First-principles data

According to SevenNet-l3i5 (machine-learned potential), Li2Lu (space group Fd-3m) (remark: without LO-TO splitting) has a maximum zone-center phonon frequency (no LO-TO splitting) of 511 cm⁻¹. At the PBE+D3 level, SiO2 (space group R32) (remark: without LO-TO splitting) shows a maximum zone-center phonon frequency (no LO-TO splitting) of 1128 cm⁻¹. Measurements on SiO2 (rutile (stishovite), P42/mnm) find a highest zone-centre phonon of 967 cm⁻¹ (Raman scattering). At the SevenNet-l3i5 (machine-learned potential) level, SnPbSSe (space group P3m1) (remark: without LO-TO splitting) shows a maximum zone-center phonon frequency (no LO-TO splitting) of 201 cm⁻¹. At the PET-OMat-S (machine-learned potential) level, ordered Mg0.5Cd0.25Zn0.25S (space group Pm) (remark: without LO-TO splitting) shows a maximum zone-center phonon frequency (no LO-TO splitting) of 343 cm⁻¹. At the GGA-PBE level, CuAu-ordered In0.5Ga0.5P (space group P-4m2) (remark: without LO-TO splitting) shows a maximum zone-center phonon frequency (no LO-TO splitting) of 326 cm⁻¹. As measured, In0.5Ga0.5P (alloy, F-43m) has a highest zone-centre phonon of 372 cm⁻¹ (infrared transmission). At the GGA-PBE level, 4H-SiC ((0001) plane strained biaxially by +1.5%) (remark: without LO-TO splitting) shows a maximum zone-center phonon frequency (no LO-TO splitting) of 881 cm⁻¹. In experiments on unstrained SiC (3-layer polytype, F-43m), the highest zone-centre phonon is 795 cm⁻¹ (Raman). According to MACE-MPA-0 (machine-learned potential), Sr2TiRuO6 (space group I4/m) (remark: without LO-TO splitting) has a maximum zone-center phonon frequency (no LO-TO splitting) of 697 cm⁻¹. At the r²SCAN+D3(BJ) level, KLiSe (space group P4/nmm) (-0.8% uniaxial strain along [100]) (remark: without LO-TO splitting) shows a maximum zone-center phonon frequency (no LO-TO splitting) of 384 cm⁻¹. According to GGA-PBEsol, Li2CuSb (space group F-43m) (+2% biaxial strain in the (001) plane) (remark: without LO-TO splitting) has a maximum zone-center phonon frequency (no LO-TO splitting) of 362 cm⁻¹. At the EAM (force field) level, ordered W0.25Mo0.75 (space group Pmma) (remark: without LO-TO splitting) shows a maximum zone-center phonon frequency (no LO-TO splitting) of 279 cm⁻¹. At the SevenNet-0 (machine-learned potential) level, Sc2Al2C2Si (space group R3m) (remark: without LO-TO splitting) shows a maximum zone-center phonon frequency (no LO-TO splitting) of 680 cm⁻¹. According to GGA-PBE, ZrS2 (space group P4_2/nmc) (remark: without LO-TO splitting) has a maximum zone-center phonon frequency (no LO-TO splitting) of 361 cm⁻¹. In the lab, ZrS2 (1T trigonal (phase I), P-3m1) shows a highest zone-centre phonon of 332.7 cm⁻¹ (powder, Raman scattering). At the PET-OMat-S (machine-learned potential) level, Co9Ag2Cu (space group Pm) (remark: without LO-TO splitting) shows a maximum zone-center phonon frequency (no LO-TO splitting) of 280 cm⁻¹. According to CHGNet 0.3.0 (machine-learned potential), ZnTiO3 (space group Imma) (remark: without LO-TO splitting) has a maximum zone-center phonon frequency (no LO-TO splitting) of 737 cm⁻¹. According to GGA-PBEsol, TiInP2 (space group P4/mmm) (remark: without LO-TO splitting) has a maximum zone-center phonon frequency (no LO-TO splitting) of 312 cm⁻¹. At the SevenNet-0 (machine-learned potential) level, a sheet of ReSSe (remark: without LO-TO splitting) shows a maximum zone-center phonon frequency (no LO-TO splitting) of 408 cm⁻¹. At the LDA level, ordered Hg0.5Zn0.5S (space group R3m) (remark: without LO-TO splitting) shows a maximum zone-center phonon frequency (no LO-TO splitting) of 336 cm⁻¹. At the PET-OMat-S (machine-learned potential) level, Ti2ZnSn (space group Pmmm) (remark: without LO-TO splitting) shows a maximum zone-center phonon frequency (no LO-TO splitting) of 243 cm⁻¹. According to LDA, PbZnTe2 (space group P-4m2) (fixed HgZnTe2 cell) (remark: without LO-TO splitting) has a maximum zone-center phonon frequency (no LO-TO splitting) of 230 cm⁻¹. According to MACE-MPA-0 (machine-learned potential), CaSrHf2O6 (space group Pmm2) (remark: without LO-TO splitting) has a maximum zone-center phonon frequency (no LO-TO splitting) of 788 cm⁻¹. At the PET-OMat-S (machine-learned potential) level, ordered Sn0.5Ge0.5 (space group C2/m) ((010) plane strained biaxially by +1.5%) (remark: without LO-TO splitting) shows a maximum zone-center phonon frequency (no LO-TO splitting) of 154 cm⁻¹. At the vdW-DF-C09 level, HfPtS4 (space group P2/m) (-1% biaxial strain in the (100) plane) (remark: without LO-TO splitting) shows a maximum zone-center phonon frequency (no LO-TO splitting) of 354 cm⁻¹. According to LDA, hexagonal delafossite CuScO2 (remark: without LO-TO splitting) has a maximum zone-center phonon frequency (no LO-TO splitting) of 772 cm⁻¹. According to r²SCAN, Cu2CdTiS4 (space group I-42m) (remark: without LO-TO splitting) has a maximum zone-center phonon frequency (no LO-TO splitting) of 411 cm⁻¹.